[PBEsol] SrZrO3 [P21/m]: mean atomic volume = 18 Å³ per atom [expt.: SrZrO3 (Pnma): volume 13.79 Å³/atom (diffraction)]
[BLYP] CSi3Ge4 [R3m, No. 160]: mean atomic volume = 21 Å³ per atom
[r2SCAN] In3GaP2Sb2 [C2, No. 5], (100) biaxial strain, ε = +3%: mean atomic volume = 29 Å³ per atom
[rVV10] TiSn3S4Se4 [P3m1, No. 156]: mean atomic volume = 25 Å³ per atom
[PBEsol] TlRbSe [F-43m, No. 216]: mean atomic volume = 38 Å³ per atom
[LDA] Zn2SeTe [P-4m2, No. 115]: mean atomic volume = 24 Å³ per atom
[MACE-MPA-0+D3(BJ) (machine-learned potential)] CdHgZn3S3Te2 [Cm, No. 8]: mean atomic volume = 25 Å³ per atom
[SCAN0] MgHfN2 [R-3m, No. 166], pressurized to 5 GPa: mean atomic volume = 11 Å³ per atom
[PET-OMat-S (machine-learned potential)] MgCd4Se2Te3 [R3m, No. 160], pressurized to 4 GPa: mean atomic volume = 31 Å³ per atom
[PBEsol] NaCl-type GaN, (111) biaxial strain, ε = -1%: mean atomic volume = 9 Å³ per atom [expt.: unstrained GaN (P63mc): volume 11.52 Å³/atom (diffraction)]
[r2SCAN] YZr2Pt2Rh [I4mm]: mean atomic volume = 19 Å³ per atom
[r2SCAN] GaAl2As2Sb [I-4m2, No. 119], pressurized to 1.5 GPa: mean atomic volume = 24 Å³ per atom
[HSE06] Ca4Pd4ZnHg [C2/m, No. 12]: mean atomic volume = 22 Å³ per atom
[r2SCAN] LaAlSn [P-6m2, No. 187]: mean atomic volume = 27 Å³ per atom
[PET-OMAD-S (machine-learned potential)] Zr2C [P-3m1]: mean atomic volume = 17 Å³ per atom
[LDA] Pb5SSe3Te [I4mm, No. 107]: mean atomic volume = 28 Å³ per atom
[BEEF-vdW] MgBeCd4Se2Te4 [C2, No. 5]: mean atomic volume = 32 Å³ per atom
[r2SCAN] NaAgAl2S4 [I-4, No. 82] (remark: doubtful: two programs disagree under PBEsol): mean atomic volume = 22 Å³ per atom
[PET-MAD-S 1.6 (machine-learned potential)] CsAuClF2 [C2/m, No. 12]: mean atomic volume = 27 Å³ per atom
[MACE-MPA-0 (machine-learned potential)] Ag2TiSe3 [Imm2, No. 44]: mean atomic volume = 27 Å³ per atom
[rVV10] InGaS3 [Cmc21], +0.75% biaxial strain in the (010) plane: mean atomic volume = 23 Å³ per atom
[WC] MgSnF6 [C2/m, No. 12]: mean atomic volume = 14 Å³ per atom
[vdW-DF2] Mg2Al2Te4Se [P-3m1, No. 164], +0.5% [1-100] uniaxial strain: mean atomic volume = 31 Å³ per atom
[PBEsol] SrSe [P6_3/mmc, No. 194]: mean atomic volume = 30 Å³ per atom [expt.: SrSe (Fm-3m): volume 30.23 Å³/atom (diffraction)]